First-principles data

When Na in Im-3m is calculated with LDA, the bulk modulus is 9 GPa. In experiments on it, the bulk modulus is 6.8 GPa (bcc, 298 K). When AlNbO4 in P2_1/c (at 6 gigapascals) is calculated with PBEsol, the volume is 9.2 Å³ per atom. We ran PET-OMat-S (machine-learned potential) on In2AsSb in P3m1 (on the lattice of In2PSb) and found that its shear modulus (Hill average) is 18.73 GPa, its Young's modulus (Hill average) is 50.21 GPa, its elastic constant C11 is 80.37 GPa, its elastic constant C12 is 43.95 GPa, its elastic constant C13 is 30.95 GPa and its elastic constant C33 is 99.47 GPa. When cubic GaMn3 in Fm-3m (biaxially strained by -0.5% in the (001) plane) is calculated with PBE (remark: not the ground state), the volume is 11.9 Å³ per atom. When Al6Re in Cmcm (uniaxially strained by +0.8% along [100]) is calculated with PET-OMAD-S (machine-learned potential), the volume is 16.1 Å³ per atom. We ran SevenNet-l3i5 (machine-learned potential) on MoAg in Cmme (remark: doubtful: it relaxed to a cell whose proportions differ from the given one's by over 8%; without LO-TO splitting) and found that its highest zone-center phonon frequency is 206 cm⁻¹. We ran MACE-MPA-0 (machine-learned potential) on SrZrFe4 in F-43m (at 12 GPa) and found that its volume is 14.7 Å³ per atom. When hexagonal Mg2Ni is calculated with PBE, the formation energy is -0.18 eV per atom. Experimentally, Mg2Ni (P6222) has a formation enthalpy of -51.9 kJ/mol. When Ni3Sn4 in C2/m (+1.6% biaxial strain in the (010) plane, other dimensions held) is calculated with PBEsol, the density of states within about 0.2 eV of the Fermi level is 0.417 states/eV per atom, the energy relative to the unstrained cell is 6.705 meV/atom and the mean in-plane stress, positive in tension is 3.854 GPa. We ran PBE on Al2NiRu in P4/mmm (biaxially strained by -2% in the (001) plane) and found that its density of states within about 0.2 eV of the Fermi level is 0.347 states/eV per atom and its mean Fermi velocity is 5.399 10⁵ m/s. We ran PET-OMAD-S (machine-learned potential) on AlPS4 in I-4 and found that its shear modulus (Hill average) is 15.65 GPa, its Young's modulus (Hill average) is 38.55 GPa, its elastic constant C11 is 43.95 GPa, its elastic constant C12 is 2.16 GPa, its elastic constant C13 is 22.93 GPa and its elastic constant C33 is 39.03 GPa. We ran vdW-DF on CuNiPdSn in F-43m (at 5 gigapascals) and found that its volume is 15.3 Å³ per atom. We ran PBE on CuMnO2 in P-1 (at 4.5 gigapascals) and found that its largest spin moment on one atom is 3.510 μB. Experiment gives CuMnO2 (triclinic, magnetically ordered, P-1) at ambient pressure an ordered moment of 3.05 μB (powder, for Mn, earlier neutron diffraction). We ran PBEsol on AlCoRuTa in P4mm (remark: without LO-TO splitting) and found that its highest zone-center phonon frequency is 374 cm⁻¹. We ran PBEsol on Fe2Ni9Pt in P4/mmm (+3% biaxial strain parallel to (001), zero out-of-plane strain) and found that its net magnetic moment is 0.96 μB per atom. We ran PET-MAD-S 1.6 (machine-learned potential) on CrB-type SiSr and found that its formation energy is -0.56 eV per atom. When it is measured, the formation enthalpy is -103.4 kJ/mol (powder, 298 K, Knudsen effusion mass spectrometry and weight loss). When B3 OZn (biaxially strained by -1% in the (111) plane) is calculated with RPBE, the calculated smallest direct gap is 0.660 eV. Measurements on unstrained OZn (zinc blende, F-43m) find a band gap of 3.27 eV. We ran optB86b-vdW on InNbS4 in P-6m2 (uniaxial strain ∥ [11-20]: +3%, transverse dimensions constant) and found that its density of states within about 0.2 eV of the Fermi level is 1.074 states/eV per atom. We ran PBEsol on Au3CsO2 in P-3m1 (cell parameters taken from CsAg3O2) and found that its hole mass (harmonic mean over directions) is 0.458 m_e. When CdCl2 in P-3m1 is calculated with PET-OMat-S (machine-learned potential) (remark: doubtful: it includes the strain energy of another functional's geometry), the formation energy is -1.26 eV per atom. In experiments on CdCl2 (R-3m), the formation enthalpy is -391.5 kJ/mol (298 K). When ordered Hg0.8Zn0.2Se in I-4m2 is calculated with Stillinger-Weber (force field), the volume is 27.0 Å³ per atom. We ran LDA on PtPd3Si4 in Pm and found that its density of states within about 0.2 eV of the Fermi level is 0.289 states/eV per atom. When CuAu-ordered In0.5Ga0.5Sb is calculated with PET-OMAD-S (machine-learned potential), the transverse speed of sound in a polycrystal is 2.007 km/s and the elastic Debye temperature is 210.6 K. We ran HSE06 on GeS4Sb2 in R3m (at 6 gigapascals) (remark: doubtful: the gap is so narrow that the bands may be crossed or inverted) and found that its calculated band gap is 0.13 eV.